GGA-PBEsol run on α-CaF₂ finished: lattice constant a = 5.427 Å, density = 3.245 g/cc, mean NN distance = 2.350 Å, minimum first-shell distance around Ca = 2.350 Å, d_max from Ca to its first coordination shell = 2.350 Å [experiment: a = 5.46 Å (cubic), density = 3.18 g/cm³ (natural)]
GW (G₀W₀@PBE) run on ordered AlSe₀.₅S₀.₅ in P6̄m2, #187 finished: calculated band gap E_g = 2.18 eV
GW (G₀W₀@PBE) run on MgIn₂SiO₆ in P6̄m2, #187 finished: calculated E_g (direct) = 1.663 eV
PBE+U run on Ag2MnC2O6 in P21/c finished: lattice constant a = 5.863 Å, cell length b = 7.567 Å, unit cell dimension c = 8.646 Å, β angle of the conventional unit cell = 106.8 °
WC run on Ba2BiSbO6 in R-3 finished: wavenumber of the lowest-lying optical phonon at the Brillouin zone centre (negative if imaginary) = 16.75 cm⁻¹
GGA-PBEsol run on ordered Sc₀.₆In₀.₄N in R3̄m, #166, (0001)-plane biaxial strain: +1.5% finished: out-of-plane strain normal to (0001) = -0.823 %
r2SCAN+rVV10 run on Ba₂CeCrS₆ (barium cerium chromium sulfide) in P4/mmm, #123 (remark: doubtful) finished: density of states within about 0.2 eV of the Fermi energy = 0.439 states/eV per atom
DFT-LDA run on L12 PdAu₃ finished: density of states within about 0.2 eV of the Fermi energy = 0.329 states/eV per atom, average electron speed at the Fermi level = 8.381 10⁵ m/s
SevenNet-l3i5 (machine-learned potential) run on intermetallic Sr₂ZnBi₂ in Ibam, #72 finished: average volume per atom = 34.8 A^3/atom
PBE+D3(BJ) run on Re₃MoS₅Se₃ in Pm, #6 finished: average distance from the Re site to its 6 nearest neighbors = 2.439 Å
GGA-PBE run on CoIrCl6, sheet, +2.25% biaxial strain in its plane finished: mean NN distance = 2.302 Å, z_max − z_min of the atomic positions = 2.520 Å, minimum first-shell distance around Ir = 2.367 Å, d_max from Ir to its first coordination shell = 2.367 Å
MACE-MPA-0 (machine-learned potential) run on ordered InGa₀.₅Al₀.₅O₃ in Cm, #8 finished: E_f = -2.05 eV per atom
DFT-LDA run on In2AlP2As in P3m1, -3% biaxial strain in the (0001) plane finished: average electron effective mass = 0.07 mₑ
r2SCAN meta-GGA run on fcc Pd finished: elastic stiffness coefficient c44 = 63.35 GPa [experiment: C44 = 71.2 GPa (single crystal)]
GGA-PBEsol run on cubic BaSnO₃, +1.5% uniaxial deformation along [110], cell otherwise fixed finished: wavenumber of the lowest-lying optical phonon at the Brillouin zone centre (negative if imaginary) = 115.1 cm⁻¹
r2SCAN meta-GGA run on pre-perovskite PbTiO₃ finished: lattice constant a = 12.47 Å, unit cell dimension c = 3.790 Å, density = 6.831 g/cc, mean NN distance = 1.919 Å [experiment: a = 12.385, c = 3.82 Å (293 K, synchrotron powder diffraction); PbTiO3 (P4mm): density = 7.96 g/cm³]
DFT-LDA run on FeNbS₄ (iron niobium sulfide), freestanding sheet (remark: not the ground state) finished: density of states within about 0.4 eV of the Fermi energy = 0.654 states/eV per atom, maximum atom-resolved spin moment = 0.768 Bohr magnetons
GGA-PBE run on PbGe₃ (lead germanide) in R3m, #160 finished: E_f = 0.18 eV per atom
HSE03 run on ordered SrHf₀.₅Zr₀.₅O₃ in P4/mmm, #123 finished: calculated E_g (direct) = 5.103 eV
GGA-PBE run on Hf2ZrTiO8 in R3m, at 2 GPa finished: orientationally averaged effective hole mass (harmonic average) = 0.744 mₑ
PBE+D3(BJ) run on AuInS₃ (gold indium sulfide) in C2/c, #15 finished: average electron effective mass = 0.51 mₑ
PET-MAD-S 1.6 (machine-learned potential) run on rhombohedral Ni₃S₂, (112̄0)-plane biaxial strain: +3.6% finished: elastic strain energy = 19.84 meV per atom, average in-plane stress (tensile positive) = 6.110 GPa
r2SCAN meta-GGA run on PtSi (platinum silicide) in Pm3̄m, #221, under 1.5 GPa finished: average volume per atom = 14.2 A^3/atom [experiment: PtSi (Pnma) at ambient pressure: volume = 14.95 Å³/atom (diffraction)]
PET-OMat-S (machine-learned potential) run on intermetallic CuAl₃ in Pm3̄m, #221 finished: compression modulus = 106 GPa